At the HSE06+D3 level, CaAgSeBr (space group R-3m) shows a computed bandgap of 2.64 eV.
According to DFT (r2SCAN), BaTeWO₆ (space group P3) has a computed bandgap of 3.58 eV.
According to WC, KNa2Hg3SbP (space group R3m) (on the lattice of KNa2Au3SbP) has a computed bandgap of 0.00 eV.
According to HISS+SOC, Y₃AsTe₂ (space group P-3m1) ((0001) in-plane biaxial strain of +0.75%) has a computed bandgap of 0.00 eV.
At the hybrid DFT (HSE06) level, SrHOI (space group P6₃mc) (under 6 GPa) shows a computed bandgap of 5.12 eV.
At the B1WC level, TaNiGa (space group F-43m) ((001) in-plane biaxial strain of -2%) shows a computed bandgap of 0.52 eV.
According to hybrid DFT (HSE06), AlBP₂ (space group Pmn2₁) has a computed bandgap of 1.18 eV.
According to DFT-LDA, BaSb₂O₆ (space group C2/m) has a computed bandgap of 1.84 eV.
According to GW (G₀W₀@r2SCAN), Cs₂CaCd₂S₄ (space group C2/m) has a computed bandgap of 3.53 eV.
According to DFT-LDA, CaZn₂O₃ (space group P6₃mc) has a computed bandgap of 1.43 eV.
At the HISS level, Ag2CdI4 (space group I-42m) (-2.4% biaxial strain in the (100) plane) shows a computed bandgap of 3.35 eV.
According to DFT (r2SCAN), Mg₄STeSe₂ (space group Amm2) has a computed bandgap of 2.38 eV.
According to hybrid DFT (HSE06), Sc3Li2Zn (space group P4/mmm) has a computed bandgap of 0.00 eV.
According to HSEsol, MgRh₂Ga (space group Fm-3m) has a computed bandgap of 0.00 eV.
According to sX-LDA, Hg3ZnSe4 (space group I-42m) has a computed bandgap of 0.37 eV.
According to N12, SrRhF₆ (space group R-3) has a computed bandgap of 0.00 eV.
At the HSE12+SOC level, Ca₄SnP (space group P4/mmm) shows a computed bandgap of 0.00 eV.
At the PBEsol0 level, LiO (space group P-62m) (+3% uniaxial deformation along [1-100], cell otherwise fixed) shows a computed bandgap of 4.80 eV. In the lab, unstrained LiO (P63/mmc) shows an optical gap of 3.0 eV (powder, 295 K, UV/Vis diffuse reflectance).
According to PBEsol+U, ZnCd2Se3 (space group P3m1) (-3% uniaxial strain along [0001]) has a computed bandgap of 0.70 eV. In experiments on unstrained ZnCd2Se3 (alloy, P63mc), the band gap is 1.99 eV (295 K, photoluminescence).
According to hybrid DFT (HSE06), MgTl₂SiSe₄ (space group I-42m) ((001) in-plane biaxial strain of +2%) has a computed bandgap of 1.21 eV.
At the hybrid DFT (HSE06) level, BaLa₂ZnTe₅ (space group I4/mcm) shows a computed bandgap of 0.81 eV.
At the HSE03+SOC level, ScPd5S (space group P4/mmm) shows a computed bandgap of 0.00 eV.
At the DFT (PBEsol) level, SrCuO₆I (space group P312) (+1.5% uniaxial deformation along [1-100], cell otherwise fixed) (remark: doubtful: two programs disagree under PBEsol) shows a computed bandgap of 0.44 eV.
At the HISS level, cubic perovskite BaFeO₃ ((111) in-plane biaxial strain of +2.4%) shows a computed bandgap of 0.00 eV.
According to HSEsol, AuAlTe₂ (space group I-42d) has a computed bandgap of 1.04 eV.
At the hybrid DFT (HSE06) level, KLiCu₂Br₄ (space group I222) shows a computed bandgap of 3.45 eV.
At the DFT-LDA level, Mg2SiO4 (space group Fd-3m) (+1.5% uniaxial strain along [111]) shows a computed bandgap of 5.16 eV. When unstrained Mg2SiO4 (forsterite, Pnma) is measured, the band gap is 7.8 eV.
According to DFT (r2SCAN), NiAu₃In₈ (space group Pm-3m) has a computed bandgap of 0.00 eV.
At the HSEsol level, Sc₄HfTiIr₆ (space group C2/m) shows a computed bandgap of 0.00 eV.
At the WC level, NbPt₂ (space group Immm) (uniaxially strained by +3% along [010]) shows a computed bandgap of 0.00 eV.
According to hybrid DFT (HSE06), Sr₂PbO₄ (space group I4/mmm) has a computed bandgap of 2.58 eV. Experimentally, Sr2PbO4 (orthorhombic Pbam) has a band gap of 1.75 eV (powder, 300 K, UV-Vis diffuse reflectance).
According to DFT (PBEsol), Ti₆Ga₂BC (space group C2/m) has a computed bandgap of 0.00 eV.